Simulation summary

| Compound | Symmetry | System | experimental value | Functional | Remark | Result |
|---|---|---|---|---|---|---|
| SnWO$_{5}$ | Cc | under uniaxial strain of -3% in the [010] direction | - | DFT (r2SCAN) | - | lattice constant a 13.10 Å; lattice constant b 4.704 Å; lattice constant c 5.589 Å; density 7.642 g/cm³; mean distance to the nearest neighbour 1.875 Å; shortest distance from Sn to its first shell of neighbours 1.947 Å |
| EuFe6In6 | Immm | - | - | PBE+U | - | lattice constant a 5.345 Å; lattice constant b 9.260 Å; lattice constant c 9.373 Å |
| Co$_{2}$Si | P6$_{3}$/mmc | external pressure of 10 GPa | Co2Si (Pnma) at ambient pressure: density 7.46 g/cm³ (X-ray) | DFT-PBE | - | lattice constant a 3.841 Å; lattice constant c 4.814 Å; density 7.882 g/cm³; mean distance to the nearest neighbour 2.281 Å; mean distance from the Co site to its first shell of neighbours 2.468 Å |
| NbMoTiVSi$_{4}$ | Pmm2 | (010) in-plane biaxial strain of -2.4% | - | DFT-PBEsol | - | lattice constant a 3.011 Å; lattice constant b 8.016 Å; lattice constant c 4.640 Å; density 5.930 g/cm³; mean distance to the nearest neighbour 2.560 Å; shortest distance from Si to its first shell of neighbours 2.515 Å |
| Mo$_{2}$NbN$_{3}$ | P$\bar{6}$ | - | - | DFT (r2SCAN) | - | lattice constant a 5.146 Å; lattice constant c 2.891 Å; density 8.188 g/cm³; mean distance to the nearest neighbour 2.036 Å; shortest distance from N to its first shell of neighbours 1.976 Å; longest distance from N to its first shell of neighbours 2.162 Å |
| Zr$_{2}$Ni | I4/mcm | (001) in-plane biaxial strain of -2.4% | unstrained Zr2Ni (I4/mcm): density 7.234 g/cm³ (single crystal, 293 K); unstrained Zr2Ni (I4/mcm): a = 6.509, c = 5.259 Å (303 K, powder XRD) | DFT (LDA) | - | lattice constant a 6.215 Å; lattice constant c 5.238 Å; density 7.917 g/cm³; mean distance to the nearest neighbour 2.652 Å; shortest distance from Zr to its first shell of neighbours 2.669 Å; longest distance from Zr to its first shell of neighbours 3.315 Å |
| Cd$_{5}$ZnSSe$_{5}$ | Pm | under uniaxial strain of +3.6% in the [010] direction | - | DFT-PBE | - | lattice constant a 7.325 Å; lattice constant b 4.436 Å; lattice constant c 10.47 Å; density 5.146 g/cm³; mean distance to the nearest neighbour 2.599 Å; shortest distance from Zn to its first shell of neighbours 2.482 Å |
| SbAgSn$_{2}$Al$_{2}$ | P$\bar{6}$m2 | external pressure of 3 GPa | - | DFT-PBE | - | lattice constant a 4.909 Å; lattice constant c 6.317 Å; density 6.562 g/cm³; mean distance to the nearest neighbour 2.879 Å; shortest distance from Sb to its first shell of neighbours 2.834 Å; longest distance from Sb to its first shell of neighbours 3.292 Å |
| RbKNb$_{2}$O$_{6}$ | P4/mmm | - | - | DFT (r2SCAN) | - | lattice constant a 5.683 Å; lattice constant c 4.018 Å; density 5.200 g/cm³; mean distance to the nearest neighbour 2.174 Å; shortest distance from Rb to its first shell of neighbours 2.842 Å; longest distance from Rb to its first shell of neighbours 2.853 Å |
| Nb2S5 | Pbam | - | - | DFT-PBE | doubtful | lattice constant a 6.257 Å |
| Fe$_{2}$Ta$_{4}$S$_{5}$Se$_{5}$ | Cm | ferromagnetic configuration | - | PBE+D3(BJ) | - | lattice constant a 12.53 Å; lattice constant b 3.304 Å; lattice constant c 15.37 Å; density 7.263 g/cm³; mean distance to the nearest neighbour 2.387 Å; β of the conventional cell 90.82 ° |
| SrSiSb | R3 | at 1 GPa | - | DFT-PBEsol | - | lattice constant a 10.21 Å; lattice constant c 11.32 Å; density 4.626 g/cm³; mean distance to the nearest neighbour 2.744 Å; shortest distance from Sr to its first shell of neighbours 3.088 Å; longest distance from Sr to its first shell of neighbours 3.732 Å |
| PtV$_{2}$O$_{6}$ | Cmmm | - | - | PBE+U | - | lattice constant a 5.852 Å; lattice constant b 13.57 Å; lattice constant c 5.533 Å |
| wurtzite CdTe | P63mc | at 1 GPa | CdTe (wurtzite, P63mc) at ambient pressure: a = 4.57, c = 7.47 Å (298 K), density 5.9 g/cm³ (300 K) | DFT-PBE | - | lattice constant a 4.630 Å; lattice constant c 7.598 Å; density 5.651 g/cm³; mean distance to the nearest neighbour 2.839 Å; shortest distance from Cd to its first shell of neighbours 2.839 Å; longest distance from Cd to its first shell of neighbours 2.843 Å |
| SnGe3SeTe3 | Cm | - | - | DFT-PBE | - | lattice constant a 14.20 Å; lattice constant b 4.231 Å; lattice constant c 7.656 Å; density 5.892 g/cm³; mean distance to the nearest neighbour 2.819 Å; β of the conventional cell 102.0 ° |
| AuCuSn8 | C222 | - | - | DFT-PBE | - | lattice constant a 6.549 Å; lattice constant b 11.83 Å; lattice constant c 6.585 Å; density 7.878 g/cm³; mean distance to the nearest neighbour 2.823 Å; shortest distance from Sn to its first shell of neighbours 2.811 Å |
| SiO$_{2}$ | P6$_{4}$22 | (11$\bar{2}$0) in-plane biaxial strain of -1.2% | unstrained SiO2 (high quartz (hexagonal), P6222): a = 5.01, c = 5.47 Å (high-temperature form); unstrained SiO2 (β-quartz, P6222): density 2533 kg/m³ (high-temperature phase) | DFT-PBEsol | - | lattice constant a 5.051 Å; lattice constant c 5.492 Å; density 2.438 g/cm³; mean distance to the nearest neighbour 1.611 Å; shortest distance from O to its first shell of neighbours 1.610 Å; longest distance from O to its first shell of neighbours 1.614 Å |
| SnSi7 | P-43m | - | - | DFT-PBE | - | lattice constant a 5.613 Å; density 2.960 g/cm³; mean distance to the nearest neighbour 2.413 Å |
| BaPt$_{5}$ | P6/mmm | (0001) in-plane biaxial strain of -0.5% | unstrained BaPt5 (CaCu5 type, P6/mmm): a = 5.505, c = 4.342 Å (quenched high-temperature phase), density 16.21 g/cm³ (X-ray density, X-ray powder diffraction) | DFT (r2SCAN) | - | lattice constant a 5.555 Å; lattice constant c 4.331 Å; density 15.96 g/cm³; mean distance to the nearest neighbour 2.780 Å; shortest distance from Pt to its first shell of neighbours 2.695 Å; longest distance from Pt to its first shell of neighbours 2.778 Å |
| Ag$_{6}$ZnSn | Pmm2 | external pressure of 5 GPa | - | DFT (r2SCAN) | - | lattice constant a 4.658 Å; lattice constant b 5.816 Å; lattice constant c 4.986 Å; density 10.22 g/cm³; mean distance to the nearest neighbour 2.833 Å; shortest distance from Ag to its first shell of neighbours 2.809 Å |
| ScGaO$_{3}$ | R32 | external pressure of 4 GPa | - | DFT-PBE | - | lattice constant a 5.179 Å; lattice constant c 13.99 Å; density 4.988 g/cm³; mean distance to the nearest neighbour 2.002 Å; shortest distance from O to its first shell of neighbours 1.973 Å; longest distance from O to its first shell of neighbours 2.209 Å |
| HoTiFe$_{8}$Co$_{3}$ | Imm2 | - | - | DFT-PBE | - | lattice constant a 4.702 Å; lattice constant b 8.407 Å; lattice constant c 8.417 Å |
| SnCl$_{4}$ | P2/c | - | - | PBE+D3(BJ) | - | lattice constant a 6.368 Å; lattice constant b 7.293 Å; lattice constant c 6.232 Å; density 3.149 g/cm³; mean distance to the nearest neighbour 2.420 Å; β of the conventional cell 108.3 ° |
| InGaTe$_{3}$ | C2/m | - | - | DFT (r2SCAN) | - | lattice constant a 18.33 Å; lattice constant b 4.303 Å; lattice constant c 8.323 Å; density 5.904 g/cm³; mean distance to the nearest neighbour 2.782 Å; β of the conventional cell 103.5 ° |